formula, space group, functional, result, experiment
Sr₂Zn₂As₃, No. 12, hybrid DFT (HSE06), theoretical smallest valence-to-conduction band separation at the same k-point 0.72 eV, -
NiGe, No. 129, DFT (r2SCAN), magnetic moment 0.00 μB/atom, -
CsRb2GaO3, C2/m, r2SCAN+rVV10, formation energy from the elements -1.78 eV atom⁻¹, -
ZnAl₂Te₄, No. 115, r2SCAN+rVV10, magnetic moment 0.00 μB/atom, -
CuNi2Sb2O6(OH)4, P21/c, DFT (r2SCAN), largest atomic magnetic moment 1.65 μ_B; saturation magnetization 0.00 T; energy of the lowest non-ferromagnetic order relative to the ferromagnetic state -8 meV per magnetic atom, -
cubic Co₃O₄, -, r2SCAN+rVV10, density 6.19 g cm⁻³; energy above the convex hull of competing phases -90 meV/atom; energy of cohesion 5.18 eV atom⁻¹, "density 6.07 g/cm³ (cubic, 298 K), cohesive energy 3162 kJ/mol (standard enthalpy of atomisation at 298 K)"
pyrochlore AlF₃, -, DFT (r2SCAN), bulk modulus B 83 GPa, "AlF3 (R-3c): bulk modulus 53.06 GPa (powder, 295 K, diamond-anvil X-ray diffraction)"
Rb2NiVCl6, Fm-3m, r2SCAN+U, magnetic moment 0.50 μB/atom, -
ordered CoI₀.₅Br₂.₅, No. 43, hybrid DFT (HSE06), theoretical VBM–CBM gap 2.18 eV, -
trigonal K₃ErV₂O₈, -, r2SCAN+rVV10, bulk modulus B 54 GPa, -
Co₃NiBeB₃, No. 11, DFT (PBEsol), mean atomic volume 7.8 Å³/atom, -
Cs₂In₃As, No. 191, r2SCAN+rVV10, formation energy from the elements -0.33 eV atom⁻¹, -